{"formula": "SmSb3Se6", "sg": "P21/m", "xc": "r2SCAN+rVV10", "bulk modulus B0 [GPa]": 32}
{"formula": "Hf4Se", "sg": "I-42d", "xc": "DFT-r2SCAN", "bulk modulus B0 [GPa]": 121}
{"formula": "CoNi3Si4", "sg": "Pm", "xc": "DFT-PBEsol", "bulk modulus B0 [GPa]": 194}
{"formula": "CsAu4Bi12", "sg": "Im-3", "xc": "r2SCAN+rVV10", "bulk modulus B0 [GPa]": 60}
{"formula": "Ca2Pd2Al", "sg": "C2/c", "xc": "r2SCAN+rVV10", "bulk modulus B0 [GPa]": 69}
{"formula": "La3HfBi5", "sg": "P63/mcm", "xc": "r2SCAN+rVV10", "bulk modulus B0 [GPa]": 61}
{"formula": "perovskite LaNiO3", "sg": "R-3c", "xc": "DFT-r2SCAN", "bulk modulus B0 [GPa]": 187, "experiment": "bulk modulus = 188 GPa (powder, room-temperature measurement)"}
{"formula": "Ba2Ta15O32", "sg": "R-3", "xc": "DFT-r2SCAN", "bulk modulus B0 [GPa]": 146}
{"formula": "Rb2WO4", "sg": "C2/m", "xc": "DFT-r2SCAN", "bulk modulus B0 [GPa]": 29}
{"formula": "AgCuAl2Te4", "sg": "I-4", "xc": "r2SCAN+rVV10", "bulk modulus B0 [GPa]": 54}
{"formula": "Ti11B24As", "sg": "R-3m", "xc": "DFT-r2SCAN", "bulk modulus B0 [GPa]": 250}
{"formula": "Y2MgTe", "sg": "Cmcm", "xc": "r2SCAN+rVV10", "bulk modulus B0 [GPa]": 55}
{"formula": "Hg2WO4", "sg": "C2/c", "xc": "r2SCAN+rVV10", "bulk modulus B0 [GPa]": 71}
{"formula": "MnNb2O6", "sg": "Pbcn", "xc": "r2SCAN+U", "bulk modulus B0 [GPa]": 147}
{"formula": "Cu6InGe", "sg": "Pmm2", "xc": "r2SCAN+rVV10", "bulk modulus B0 [GPa]": 141}
{"formula": "CaZnGe", "sg": "P6_3/mmc", "xc": "DFT-r2SCAN", "bulk modulus B0 [GPa]": 56}
{"formula": "Cd4Ta2O9", "sg": "P-3c1", "xc": "DFT-r2SCAN", "bulk modulus B0 [GPa]": 152}
{"formula": "Mg2Ag5Cd", "sg": "P4/mmm", "xc": "r2SCAN+rVV10", "bulk modulus B0 [GPa]": 89}
{"formula": "SrZr(BO3)2", "sg": "R-3", "xc": "r2SCAN+rVV10", "bulk modulus B0 [GPa]": 114}
{"formula": "Zr7IrO16", "sg": "P1", "xc": "DFT-r2SCAN", "bulk modulus B0 [GPa]": 136}
{"formula": "AgCuIn2Te2Se2", "sg": "C2", "xc": "r2SCAN+rVV10", "bulk modulus B0 [GPa]": 53}
{"formula": "Ag16Hg7MnSn8Se8S24", "sg": "Cm", "xc": "r2SCAN+rVV10", "bulk modulus B0 [GPa]": 52}
{"formula": "PtGe2", "sg": "Fm-3m", "xc": "DFT-r2SCAN", "bulk modulus B0 [GPa]": 130}
{"formula": "Ti3C2As", "sg": "P6_3/mmc", "xc": "DFT-r2SCAN", "bulk modulus B0 [GPa]": 203}